Calculated properties

## cubic PdAsSe (space group #198)
DFT-r2SCAN results
atomic volume: 19.3 Å^3/atom
expt.: volume 18.87 Å³/atom (diffraction)

## trigonal In2LiF6 (space group #150)
DFT-PBEsol results
atomic volume: 13.9 Å^3/atom

## monoclinic Cu7Al (space group #10)
PET-OMat-S (machine-learned potential) results
atomic volume: 12.1 Å^3/atom

## tetragonal Ag5Y2Si2 (space group #123)
DFT-HSE06 results
atomic volume: 19.6 Å^3/atom

## trigonal Sc2LiNaS4 (space group #156), -3% biaxial strain parallel to (0001)
DFT-PBEsol results
atomic volume: 17.9 Å^3/atom

## monoclinic Mo4Ti (space group #12), +3% biaxial strain parallel to (010)
SevenNet-l3i5 (machine-learned potential) results
atomic volume: 16.2 Å^3/atom

## BaNiPb2 (space group Cmcm), +0.5% uniaxial strain along [100]
DFT-r2SCAN results
atomic volume: 28.4 Å^3/atom

## CrAl3 (space group I4/mmm)
DFT-PBEsol results
remark: not the ground state
atomic volume: 14.3 Å^3/atom

## rhombohedral CoLaO3 (space group #167)
MACE-MPA-0 (machine-learned potential) results
atomic volume: 12.0 Å^3/atom
expt.: CoLaO3 (Pm-3m): volume 11.15 Å³/atom (diffraction)

## rhombohedral SbGaSeTe2 (space group #160)
vdW-DF-C09 results
atomic volume: 27.6 Å^3/atom

## hexagonal Al3Zr2Hf2 (space group #191), +1% biaxial strain parallel to (0001)
DFT-r2SCAN results
atomic volume: 19.7 Å^3/atom

## cubic SnTi3 (space group #221)
r2SCAN+SOC results
atomic volume: 17.9 Å^3/atom

## rhombohedral AlCuSe2 (space group #160)
MACE-MPA-0 (machine-learned potential) results
atomic volume: 22.4 Å^3/atom
expt.: AlCuSe2 (I-42d): volume 21.54 Å³/atom (diffraction)

## rutile TiO2 (space group #136)
DFT-r2SCAN results
atomic volume: 10.5 Å^3/atom
expt.: volume 10.41 Å³/atom (diffraction)

## monoclinic CdLi2GeS3Se (space group #8)
DFT-HSE06 results
atomic volume: 22.0 Å^3/atom

## cubic Co2Ta (space group #227), nonmagnetic calculation
DFT-PBEsol results
atomic volume: 12.2 Å^3/atom
expt.: Co2Ta (Fd-3m): volume 12.59 Å³/atom (diffraction)

## orthorhombic LiHS (space group #26)
DFT-r2SCAN results
atomic volume: 15.7 Å^3/atom
expt.: volume 15.81 Å³/atom (diffraction)

## rhombohedral Ag3Co4 (space group #166)
PET-OMat-S (machine-learned potential) results
atomic volume: 14.0 Å^3/atom

## hexagonal GaAlFe6Si4 (space group #191)
DFT-HSE06 results
remark: doubtful
atomic volume: 14.0 Å^3/atom

## InBi (space group P4/nmm), +2% uniaxial strain along [110]
DFT-PBEsol results
atomic volume: 29.3 Å^3/atom
expt.: unstrained InBi (P4/nmm): volume 29.88 Å³/atom (diffraction)

## tetragonal InCs2F5 (space group #123), +0.75% biaxial strain parallel to (001)
DFT-r2SCAN results
atomic volume: 23.8 Å^3/atom

## tetragonal ordered Ge0.5Si0.5O2 (space group #113)
PET-OMAD-S (machine-learned potential) results
atomic volume: 8.6 Å^3/atom

## Fe2Pd8Ru (space group C2/m)
MACE-MPA-0 (machine-learned potential) results
atomic volume: 14.8 Å^3/atom

## orthorhombic InIrCa (space group #62)
DFT-r2SCAN results
atomic volume: 21.8 Å^3/atom